Simulation summary

MS0 run on NbMo7 [P4/mmm], pressurized to 5 GPa finished: density of states within about 0.2 eV of the Fermi energy = 0.503 states/eV per atom
BEEF-vdW run on Zr2NbCo2 [Immm] finished: density of states within about 0.2 eV of the Fermi energy = 0.982 states/eV per atom
vdW-DF run on CoAu2Pd [P4/mmm] finished: density of states within about 0.2 eV of the Fermi energy = 0.985 states/eV per atom, Fermi-surface average of vF = 2.889 10⁵ m/s, spin polarisation of the electronic states near the Fermi level = -66.63 %, maximum atom-resolved spin moment = 1.818 μ_B
DFT (LDA) run on TiMo4Al [C2/m], +1.5% uniaxial strain along [001] finished: density of states within about 0.2 eV of the Fermi energy = 0.834 states/eV per atom
DFT-r2SCAN run on CaCdGa3 [I-4m2] finished: density of states within about 0.2 eV of the Fermi energy = 0.204 states/eV per atom, G_Hill = 34.51 GPa, Hill-averaged Young's modulus = 86.54 GPa, single-crystal elastic constant C11 = 97.12 GPa, single-crystal elastic constant C12 = 38.51 GPa, single-crystal elastic constant C13 = 30.82 GPa
HSE12 run on TaW4Mo5 [P4/mmm] (remark: doubtful: the k-mesh, or the interpolation on it, may be too coarse) finished: density of states within about 0.2 eV of the Fermi energy = 0.378 states/eV per atom
LDA+SOC run on Ca2CoAlO6 [C2/m] finished: density of states within about 0.2 eV of the Fermi energy = 0.483 states/eV per atom, maximum atom-resolved spin moment = 1.074 μ_B, magnitude of the largest atomic orbital magnetic moment = 0.052 μ_B
EV93 run on BaMn3O4 [Cmmm] finished: density of states within about 0.2 eV of the Fermi energy = 0.365 states/eV per atom, spin polarisation of the electronic states near the Fermi level = -40.70 %, maximum atom-resolved spin moment = 3.689 μ_B
DFT (LDA) run on SiS3 [P2_1/m], pressurized to 1.5 GPa finished: density of states within about 0.2 eV of the Fermi energy = 0.278 states/eV per atom
TASK run on Fe3B2 [P4/mbm], pressurized to 6 GPa finished: density of states within about 0.2 eV of the Fermi energy = 0.366 states/eV per atom, spin polarisation of the electronic states near the Fermi level = -35.20 %, maximum atom-resolved spin moment = 2.656 μ_B
DFT-r2SCAN run on YRh2B2C [I4/mmm], pressurized to 5 GPa finished: density of states within about 0.2 eV of the Fermi energy = 0.315 states/eV per atom
SCAN run on IrAg2CuAl4 [P3m1], +1.5% equibiaxial strain in (0001) finished: density of states within about 0.2 eV of the Fermi energy = 0.227 states/eV per atom
OFR2 run on NiB4 [R-3m], -1.6% equibiaxial strain in (0001) finished: density of states within about 0.2 eV of the Fermi energy = 0.164 states/eV per atom, strain energy = 4.963 meV/atom, mean in-plane stress (negative in compression) = -6.803 GPa
SCAN run on MgPd5Al4 [P4/mmm], ε_biax = -3% in the (100) plane, all other strains zero finished: density of states within about 0.2 eV of the Fermi energy = 0.314 states/eV per atom
DFT-PBEsol run on tetragonal Heusler Rh2CoSb finished: density of states within about 0.2 eV of the Fermi energy = 0.559 states/eV per atom, Fermi-surface average of vF = 3.723 10⁵ m/s, spin polarisation of the electronic states near the Fermi level = -25.25 %, maximum atom-resolved spin moment = 1.576 μ_B, MAE per atom (> 0 for easy axis) = 0.153 meV/atom, magnetocrystalline anisotropy energy density (positive for an easy axis) = 1.730 MJ/m³; vs experimental value: ordered moment 2.24 μB (tetragonal D022 Heusler, single crystal, for Co, 10 K, single-crystal neutron diffraction)
DFT-r2SCAN run on rock-salt NbC [Fm-3m] finished: density of states within about 0.2 eV of the Fermi energy = 0.360 states/eV per atom, Fermi-surface average of vF = 8.285 10⁵ m/s, G_Hill = 206.8 GPa, Hill-averaged Young's modulus = 507.8 GPa, single-crystal elastic constant C11 = 659.7 GPa, single-crystal elastic constant C12 = 136.7 GPa; vs experimental value: shear modulus 200 GPa (cubic, 293 K), Young's modulus 580 GPa, C11 620 GPa (rock salt, single crystal), C12 200 GPa (rock salt, single crystal)
TPSS run on InBP2 [P3m1], +1.5% equibiaxial strain in (0001) finished: density of states within about 0.2 eV of the Fermi energy = 0.093 states/eV per atom
DFT-PBEsol run on ordered HgSe0.25S0.75 [Cmmm], at the lattice parameters of Pb4SeS3 finished: density of states within about 0.2 eV of the Fermi energy = 0.646 states/eV per atom
DFT-r2SCAN run on Hf3ZrBi2P2 [P3m1] finished: density of states within about 0.2 eV of the Fermi energy = 0.256 states/eV per atom, G_Hill = 68.98 GPa, Hill-averaged Young's modulus = 173.2 GPa, single-crystal elastic constant C11 = 181.1 GPa, single-crystal elastic constant C12 = 74.01 GPa, single-crystal elastic constant C13 = 89.11 GPa
DFT-PBEsol run on In2GaP2As [Immm], pressurized to 10 GPa finished: density of states within about 0.2 eV of the Fermi energy = 0.459 states/eV per atom
DFT-r2SCAN run on CoTaMo4 [Cmmm] finished: density of states within about 0.2 eV of the Fermi energy = 0.757 states/eV per atom, spin polarisation of the electronic states near the Fermi level = 10.76 %, maximum atom-resolved spin moment = 1.933 μ_B
DFT-r2SCAN run on PdSn4 [Ccce], uniaxial strain ∥ [100]: +1% (remark: doubtful) finished: density of states within about 0.2 eV of the Fermi energy = 0.381 states/eV per atom
BEEF-vdW run on CSe2 [P6_3/mmc] finished: density of states within about 0.2 eV of the Fermi energy = 0.652 states/eV per atom, relative energy vs. the Cmce polymorph = 1065 meV/atom
DFT-PBEsol run on La2NiVO6 [R-3] finished: density of states within about 0.2 eV of the Fermi energy = 0.489 states/eV per atom, spin polarisation of the electronic states near the Fermi level = -99.92 %, maximum atom-resolved spin moment = 1.390 μ_B